Computed values

Na6NiCl8 (sodium nickel chloride) (#225) / r²SCAN+U / mean Bader basin volume (Na): 9.2 Å³ / mean Bader basin volume (Ni): 10.6 Å³ / mean Bader basin volume (Cl): 33.4 Å³
Lu3Os4Si13 (lutetium osmium silicide) (#223) / r²SCAN / states at the Fermi level: 0.25 per eV per atom
Ca-Ag-Ga compound CaAg4Ga2 (#136) / r²SCAN / interband ε2 (0.5 eV): 68 / interband ε2 (0.75 eV): 66 / interband ε2 (1 eV): 46 / interband ε2 (1.25 eV): 27 / interband ε2 (1.5 eV): 21 / interband ε2 (2 eV): 12
Ca2GeP2 (#36) / r²SCAN shifted to the HSE06 gap / refractive index at long wavelengths: 3.36 / electronic permittivity: 11.3 / refractive index at 589 nm: 4.06 / birefringence at long wavelengths: 0.175 / birefringence at 589 nm: 0.259 / onset of direct absorption at 1 per μm: 1.05 eV
Nb-W-Mo compound Nb3W2Mo3 (#71) / r²SCAN / mean Bader basin volume (Nb): 14.8 Å³ / mean Bader basin volume (W): 18.2 Å³ / mean Bader basin volume (Mo): 17.0 Å³
Ba5V5O14 (barium vanadium oxide) (#1) / r²SCAN+U / energy of formation: -2.87 eV per atom
Sr4CeTh3P8 (strontium cerium thorium phosphide) (#166) / r²SCAN+rVV10 / electrons per atom (filled shells, Ce 5d): 2.2 / electrons per atom (filled shells, Ce 4f): 1.0 / band centre from the valence band top (filled shells, Ce 4f): -0.55 eV / electrons per atom (filled shells, Th 6d): 2.5 / electrons per atom (filled shells, Th 5f): 0.5 / band centre from the valence band top (filled shells, Th 5f): -0.82 eV
Rb2ZnPdF6 (rubidium zinc palladium fluoride) (#225) / r²SCAN / energy above hull: 13 meV/atom / cohesive energy: 3.70 eV/atom / density: 5.08 g/cm³
Sc-Ru-Rh-In compound ScRuRhIn (#216) / r²SCAN / states at the Fermi level per eV per atom of its element (Sc 3d): 0.43 / states at the Fermi level per eV per atom of its element (Ru 4d): 0.92 / states at the Fermi level per eV per atom of its element (Rh 4d): 0.39 / states at the Fermi level per eV per atom of its element (In 5s): 0.10 / states at the Fermi level per eV per atom of its element (In 5p): 0.45
Hf4BiSbP2 (#187) / r²SCAN / quadrupole coupling size (Sb): 53.6 MHz / highest NQR line (Sb): 16.1 MHz / field gradient Vzz (P): 0.14 ×10²¹ V/m² / field gradient's asymmetry (P): 0.00
Cu2CdSiSe2S2 (C2) / r²SCAN / bulk over shear modulus: 2.60 / longitudinal sound speed: 4.77 km/s / transverse sound speed: 2.41 km/s / mean sound speed: 2.70 km/s / Debye temperature: 293 K / minimum lattice thermal conductivity: 0.71 W/(m K)
YIn3Br6 (yttrium indium bromide) (#14) / r²SCAN+rVV10 shifted to the HSE06 gap / refractive index at long wavelengths: 2.17 / electronic permittivity: 4.70 / refractive index at 589 nm: 2.29 / birefringence at long wavelengths: 0.048 / birefringence at 589 nm: 0.055 / Abbe number: 12
Zr-Ti-Co compound Zr5TiCo6 (#12) / r²SCAN / log moment slope with log volume: 3.77 / hydrostatic bulk modulus: 135 GPa
La2Cu2O5 (lanthanum copper oxide) (#2) / r²SCAN / electron mass (at 4° from a): 2.4 m_e / electron mass (at 5° from the normal to the ac plane): 16 m_e / electron mass (at 6° from c): 18 m_e
BaPdBi (P63/mmc) / r²SCAN+rVV10 / reflectance (450 nm): 23 % / reflectance (550 nm): 50 % / reflectance (633 nm): 50 % / reflectance (650 nm): 49 %
stannite-type Cu2FeGeSe4 / r²SCAN / largest spin moment within a sphere: 3.28 μB
Sb2S (#164) / r²SCAN+rVV10 / colour CIELAB (L*): 79 / colour CIELAB (a*): 0.00 / colour CIELAB (b*): -2 / colour CIELAB (C*): 2
La-Mg-Ir compound La4MgIr (#216) / r²SCAN / field gradient Vzz (Mg): 0.02 ×10²¹ V/m²
Tl3Bi2Cl9 (thallium bismuth chloride) (#150) / HSE / calculated band gap: 3.92 eV
Zr-W-Mo compound ZrW14Mo (#65) / r²SCAN / field gradient Vzz (Zr): -1.46 ×10²¹ V/m² / field gradient's asymmetry (Zr): 0.83 / quadrupole coupling size (Zr): 6.22 MHz / highest NQR line (Zr): 1.69 MHz / field gradient Vzz (Mo): -3.27 ×10²¹ V/m² / field gradient's asymmetry (Mo): 0.45
K4Zn2SnGe (potassium zinc tin germanide) (#38) / r²SCAN / mean electron mass: 0.75 electron masses
CrNiP (chromium nickel phosphide) (#62) / r²SCAN / net moment: 1.00 μB per atom [observed: net moment 0.272 μB/atom (with 9.7% by weight of a second CrNiP phase, at 4.2 K, from an Arrott plot of magnetisation, on a polycrystal)]
TaNi9As2 (P4/mmm) / r²SCAN / states at Fermi level with spin-orbit coupling: 0.48 per eV per atom
RaHfF6 (radium hafnium fluoride) (#166) / r²SCAN shifted to the HSE06 gap / refractive index at long wavelengths: 1.53 / electronic permittivity: 2.34 / refractive index at 589 nm: 1.54 / birefringence at long wavelengths: 0.026 / birefringence at 589 nm: 0.027 / Abbe number: 94